Simulation summary

* Ru2Co2PtAl5 (space group P4mm): MACE-MPA-0 (machine-learned potential) C44 107.3 GPa, ν_VRH 0.280, polycrystalline P-wave velocity 6.267 km/s, transverse elastic wave velocity in the polycrystal 3.467 km/s, ΘD (elastic) 488.9 K
* fcc Rh: r2SCAN C44 193.8 GPa, ν_VRH 0.260, polycrystalline P-wave velocity 6.325 km/s, transverse elastic wave velocity in the polycrystal 3.604 km/s, ΘD (elastic) 497.6 K; vs expt.: C44 = 184 GPa (fcc, 300 K), Poisson's ratio = 0.26 (fcc, 298 K, annealed), longitudinal speed of sound = 6190 m/s (fcc, 293 K), transverse speed of sound = 3470 m/s, Debye temperature = 480 K (compiled low-temperature limit)
* CoAg (space group P63/mmc): PET-OMat-S (machine-learned potential) C44 33.44 GPa, ν_VRH 0.346, polycrystalline P-wave velocity 4.407 km/s, transverse elastic wave velocity in the polycrystal 2.137 km/s, ΘD (elastic) 292.9 K
* GaAl2P3 (space group P3m1): GFN1-xTB (tight binding) C44 31.50 GPa
* Sn3Se2Te (space group P-3m1): PBE (remark: doubtful) C44 43.57 GPa, ν_VRH 0.243, polycrystalline P-wave velocity 3.748 km/s, transverse elastic wave velocity in the polycrystal 2.183 km/s, ΘD (elastic) 233.9 K
* Sr3PCl3 (space group Pm-3m): PBEsol C44 16.15 GPa, ν_VRH 0.239, polycrystalline P-wave velocity 4.678 km/s, transverse elastic wave velocity in the polycrystal 2.739 km/s, ΘD (elastic) 290.3 K
* Co3Pt2Pd3 (space group P4mm): EAM (force field) C44 92.78 GPa, ν_VRH 0.371, polycrystalline P-wave velocity 4.767 km/s, transverse elastic wave velocity in the polycrystal 2.155 km/s, ΘD (elastic) 305.1 K
* InGaAlP3 (space group P63mc): PET-OMat-S (machine-learned potential) C44 34.09 GPa, ν_VRH 0.262, Vickers hardness HV from an empirical formula 6.013 GPa, polycrystalline P-wave velocity 5.758 km/s, transverse elastic wave velocity in the polycrystal 3.272 km/s, ΘD (elastic) 382.8 K
* CoNiCu2 (space group P4mm): PET-OMat-S (machine-learned potential) C44 99.00 GPa, ν_VRH 0.316, polycrystalline P-wave velocity 5.371 km/s, transverse elastic wave velocity in the polycrystal 2.783 km/s, ΘD (elastic) 413.4 K
* Si6GeSn5 (space group P3m1): PBEsol (remark: doubtful) C44 28.57 GPa, ν_VRH 0.267, Vickers hardness HV from an empirical formula 4.883 GPa, polycrystalline P-wave velocity 4.862 km/s, transverse elastic wave velocity in the polycrystal 2.740 km/s, ΘD (elastic) 303.2 K
* GaInAlN3 (space group P4mm): PET-OMat-S (machine-learned potential) C44 100.3 GPa
* PbCdF4 (space group P4/mmm): SevenNet-l3i5 (machine-learned potential) C44 10.99 GPa, ν_VRH 0.374, polycrystalline P-wave velocity 3.873 km/s, transverse elastic wave velocity in the polycrystal 1.736 km/s, ΘD (elastic) 232.2 K
* In2TeSe (space group R3m): PBE+D3(BJ) C44 9.91 GPa, ν_VRH 0.275
* NiMgTi2O6 (space group R3): rigid-ion Morse (force field) C44 58.60 GPa, ν_VRH 0.294, polycrystalline P-wave velocity 7.983 km/s, transverse elastic wave velocity in the polycrystal 4.312 km/s, ΘD (elastic) 654.8 K
* Lu6GaAlC2 (space group P4/mmm): PET-OMat-S (machine-learned potential) C44 68.06 GPa
* Au (space group Fm-3m): revPBE C44 23.44 GPa, ν_VRH 0.437, polycrystalline P-wave velocity 2.887 km/s, transverse elastic wave velocity in the polycrystal 0.966 km/s, ΘD (elastic) 124.1 K; vs expt.: C44 = 42 GPa (fcc, 298 K), Poisson's ratio = 0.42, longitudinal speed of sound = 3240 m/s (293 K, hard drawn), transverse speed of sound = 1.2 km/s (approximate), Debye temperature = 165 K (compiled low-temperature limit)
* TaNbWC3 (space group P3m1): PET-OMat-S (machine-learned potential) C44 208.7 GPa, ν_VRH 0.285, polycrystalline P-wave velocity 6.634 km/s, transverse elastic wave velocity in the polycrystal 3.636 km/s, ΘD (elastic) 541.9 K
* L12 NbZn3 (space group Pm-3m): PBEsol C44 100.5 GPa, ν_VRH 0.257, polycrystalline P-wave velocity 5.485 km/s, transverse elastic wave velocity in the polycrystal 3.139 km/s, ΘD (elastic) 424.6 K
* ScGaAl2N4 (space group P3m1): MACE-MPA-0 (machine-learned potential) C44 48.30 GPa, ν_VRH 0.306, polycrystalline P-wave velocity 8.079 km/s, transverse elastic wave velocity in the polycrystal 4.267 km/s, ΘD (elastic) 623.8 K
* Fe2PdNi (space group P3m1): EAM (force field) C44 35.10 GPa, ν_VRH 0.358, polycrystalline P-wave velocity 4.509 km/s, transverse elastic wave velocity in the polycrystal 2.118 km/s, ΘD (elastic) 305.8 K
* Zr4HfC2N3 (space group I4/mmm): SevenNet-0 (machine-learned potential) C44 98.69 GPa, ν_VRH 0.286, polycrystalline P-wave velocity 7.060 km/s, transverse elastic wave velocity in the polycrystal 3.864 km/s, ΘD (elastic) 552.5 K
* BiRuO3 (space group R3c): MACE-MPA-0 (machine-learned potential) C44 48.16 GPa, ν_VRH 0.366, polycrystalline P-wave velocity 4.298 km/s, transverse elastic wave velocity in the polycrystal 1.976 km/s, ΘD (elastic) 283.6 K
* ZnSiN2 (space group R3m): PET-OMat-S (machine-learned potential) C44 78.33 GPa
* GaAlN2 (space group P3m1): MACE-MPA-0 (machine-learned potential) C44 89.99 GPa, ν_VRH 0.242, Vickers hardness HV from an empirical formula 15.92 GPa, polycrystalline P-wave velocity 8.183 km/s, transverse elastic wave velocity in the polycrystal 4.776 km/s, ΘD (elastic) 704.8 K
* ScBiFe2O6 (space group R3): PET-OMat-S (machine-learned potential) C44 45.35 GPa, ν_VRH 0.315, polycrystalline P-wave velocity 5.825 km/s, transverse elastic wave velocity in the polycrystal 3.029 km/s, ΘD (elastic) 439.6 K
* NaBiTi2O6 (space group P4mm): MACE-MPA-0+D3(BJ) (machine-learned potential) (remark: doubtful: it relaxed to a cell whose proportions differ from the given one's by over 8%) C44 12.60 GPa, ν_VRH 0.329
* MgZnSe2 (space group R3m): PET-MAD-S 1.6 (machine-learned potential) C44 18.91 GPa
* HfTiN2 (space group P4/mmm), constrained to the HfZrN2 lattice: PET-MAD-S 1.6 (machine-learned potential) C44 102.2 GPa, ν_VRH 0.216, polycrystalline P-wave velocity 5.990 km/s, transverse elastic wave velocity in the polycrystal 3.606 km/s, ΘD (elastic) 520.2 K
* RhAl2 (space group P4/mmm): MACE-MPA-0 (machine-learned potential) C44 58.64 GPa
* beta-Hg (space group I4/mmm): PBEsol C44 -1.99 GPa
* ZrCoP (space group F-43m): LDA C44 87.72 GPa, ν_VRH 0.289, polycrystalline P-wave velocity 6.850 km/s, transverse elastic wave velocity in the polycrystal 3.734 km/s, ΘD (elastic) 507.5 K
* BaAuInAs2 (space group P3m1): optB88-vdW (remark: doubtful) C44 8.34 GPa, ν_VRH 0.362, polycrystalline P-wave velocity 3.080 km/s, transverse elastic wave velocity in the polycrystal 1.432 km/s, ΘD (elastic) 156.2 K